Computed values

With SG4, we obtain for Mo [Im-3m] (+2.4% uniaxial strain along [001], other dimensions held) a calculated band gap of 0.0 eV. In experiments on unstrained Mo (Im-3m), the band gap is 0 eV (a metal, no gap).

With MN15-L, we obtain for Au<sub>3</sub>NbTe<sub>4</sub> [P-42m] a calculated band gap of 0.0 eV.

Calculations on MgSn<sub>2</sub>HgTe<sub>4</sub> [P2/m] with OFR2 yield a calculated band gap of 0.0 eV.

Calculations on AuSb3O6 [P2/m] (at 5 GPa) with DFT (r2SCAN) yield a calculated band gap of 0.3 eV.

Calculations on In<sub>4</sub>AlN<sub>5</sub> [Cm] with hybrid DFT (HSE06) yield a calculated band gap of 1.1 eV.

Calculations on Ba<sub>2</sub>CuAuAs<sub>2</sub> [C2/m] (under +1.5% shear between [010] and [100]) with DFT (r2SCAN) yield a calculated band gap of 0.0 eV.

Calculations on NaCl-type YSe (-0.8% uniaxial deformation along [001]) with LAK yield a calculated band gap of 0.0 eV. As measured, unstrained YSe (Fm-3m) has a band gap of 0 eV (a metal, no gap).

With DFT-PBEsol, we obtain for Ru<sub>2</sub>RhNi<sub>2</sub>Ga<sub>5</sub> [R-3m] (-1% uniaxial deformation along [0001]) a calculated band gap of 0.0 eV.

With hybrid DFT (HSE06), we obtain for Au (ε<sub>biax</sub> = +1.5% in the (111) plane) a calculated band gap of 0.0 eV. As measured, unstrained Au (Fm-3m) has a band gap of 0 eV (a metal, no gap).

With BEEF-vdW, we obtain for TaI<sub>5</sub> [P-1] (6 GPa) a calculated band gap of 0.5 eV.

Calculations on MgCN2 [R-3m] (-3% uniaxial strain along [0001]) with GW (G0W0@PBE) yield a calculated band gap of 6.1 eV.

Calculations on PbMgSeTe [P2/m] with DFT-PBEsol yield a calculated band gap of 0.2 eV.

Calculations on SbAl<sub>4</sub>PAs<sub>4</sub> [Imm2] (4 GPa) with r²SCAN+rVV10 yield a calculated band gap of 0.0 eV.

With GW (G0W0@HSE06), we obtain for BaOsGeO<sub>6</sub> [P312] (remark: doubtful) a calculated band gap of 2.2 eV.

With DFT (r2SCAN), we obtain for ZrCo<sub>5</sub> [Cmmm] a calculated band gap of 0.0 eV.

Calculations on HfVF<sub>6</sub> [Fm-3m] with DFT (LDA) yield a calculated band gap of 1.3 eV.

Calculations on VZnCd2Ga3 [C2/m] with hybrid DFT (HSE06) yield a calculated band gap of 0.0 eV.

Calculations on Ga<sub>4</sub>TeSe<sub>3</sub> [R3m] with PBEsol+D3 yield a calculated band gap of 0.8 eV.

Calculations on Zr<sub>2</sub>Hf<sub>2</sub>S<sub>7</sub>Se [Cm] (4 GPa) with HSE12s yield a calculated band gap of 0.9 eV.

With hybrid DFT (HSE06), we obtain for Nb<sub>4</sub>Co<sub>3</sub>Ni<sub>3</sub>Al<sub>2</sub> [Pm] a calculated band gap of 0.0 eV.

With M08-SO, we obtain for C<sub>14</sub>H<sub>24</sub>N<sub>2</sub>NiO<sub>15</sub>P<sub>4</sub> [C2/c] (1.5 GPa) a calculated band gap of 6.6 eV.

With LC-ωPBE, we obtain for Li<sub>2</sub>HgSnS<sub>2</sub>Te<sub>2</sub> [C2] (under +1.8% shear between [010] and [001]) a calculated band gap of 6.4 eV.

Calculations on Ba<sub>3</sub>FeSb<sub>2</sub>O<sub>6</sub> [P-3m1] with HSE03 yield a calculated band gap of 0.0 eV.

Calculations on Po<sub>3</sub>AsP [P2/c] (ε<sub>biax</sub> = +0.75% in the (100) plane) with r²SCAN+rVV10 yield a calculated band gap of 0.0 eV.